Simulation summary

AlBaLiMg2N4Sr in P21/m
functional: hybrid DFT (HSE06)
calculated min. direct gap: 2.74 eV

WS2 in P31m
functional: r²SCAN+D4
calculated min. direct gap: 0.68 eV
lab value: WS2 (phase not stated): smallest direct gap 1.93 eV (single crystal, 5 K, exciton transition at K point, optical absorption)

BaInI3 in Pnma
functional: hybrid DFT (HSE06)
calculated min. direct gap: 3.02 eV

AlKTe2 in I4/mcm
functional: r²SCAN+rVV10
calculated min. direct gap: 2.18 eV

O5SiTm2 in P-1
functional: hybrid DFT (HSE06)
remark: 4f levels left out
calculated min. direct gap: 6.63 eV
calculated electronic band gap E_g with SOC included: 6.39 eV

Al5Ba3KO12SiTe in P2
functional: hybrid DFT (HSE06)
calculated min. direct gap: 3.44 eV
calculated electronic band gap E_g with SOC included: 3.25 eV

BaCu2GeSe4 in P3121
functional: hybrid DFT (HSE06)
calculated min. direct gap: 1.61 eV
lab value: band gap 1.88 eV (powder)

Y2TcO5 in I4/m
functional: hybrid DFT (HSE06)
calculated min. direct gap: 2.00 eV
calculated electronic band gap E_g with SOC included: 1.87 eV

Cs5O5Sb in Pna21
functional: hybrid DFT (HSE06)
calculated min. direct gap: 2.30 eV

Sc2SiO5 in Pnnm
functional: HSEsol
calculated min. direct gap: 6.59 eV
density ρ: 3.09 g/cm^3
energy relative to the most stable decomposition products: 46 meV atom⁻¹
lab value: Sc2SiO5 (C2/c): density 3.49 g/cm³

BrNSr2 in R-3m
functional: hybrid DFT (HSE06)
calculated min. direct gap: 2.94 eV
calculated electronic band gap E_g with SOC included: 2.87 eV

sinhalite (AlBMgO4)
functional: hybrid DFT (HSE06)
calculated min. direct gap: 8.46 eV

Mo4S35 in P-1
functional: hybrid DFT (HSE06)
calculated min. direct gap: 2.01 eV

CdIn2S6Zr in I41/amd
functional: hybrid DFT (HSE06)
calculated min. direct gap: 1.77 eV

zinc blende MgSe
functional: hybrid DFT (HSE06)
calculated min. direct gap: 3.64 eV
calculated electronic band gap E_g with SOC included: 3.50 eV
lab value: band gap 4.05 eV (zinc blende, 300 K), band gap 4.0 eV (zincblende)

In3O7Ta in P-1
functional: HSEsol
calculated min. direct gap: 4.41 eV
calculated electronic band gap E_g with SOC included: 4.27 eV
density ρ: 8.05 g/cm^3
energy relative to the most stable decomposition products: 87 meV atom⁻¹

Ba2(SO4)2·H2O in P31
functional: hybrid DFT (HSE06)
calculated min. direct gap: 7.40 eV

olivine-type CaYGaO4 in Pnma
functional: HSEsol
calculated min. direct gap: 5.37 eV
density ρ: 4.55 g/cm^3
energy relative to the most stable decomposition products: -13 meV atom⁻¹

CrO6W in P21/c
functional: hybrid DFT (HSE06)
calculated min. direct gap: 3.41 eV
calculated electronic band gap E_g with SOC included: 3.34 eV

BiMg2O2(PO4) in Cmcm
functional: hybrid DFT (HSE06)
calculated min. direct gap: 5.11 eV

Pr2PtS5 in Pbam
functional: DFT (r2SCAN)
remark: 4f levels left out
calculated min. direct gap: 0.19 eV

CdHg4S4Te in I-4
functional: hybrid DFT (HSE06)
calculated min. direct gap: 0.59 eV
calculated electronic band gap E_g with SOC included: 0.50 eV

Cs2H6LuRb in Fm-3m
functional: hybrid DFT (HSE06)
calculated min. direct gap: 3.96 eV
calculated electronic band gap E_g with SOC included: 3.89 eV

CaI12PtSc6 in R-3
functional: hybrid DFT (HSE06)
calculated min. direct gap: 1.45 eV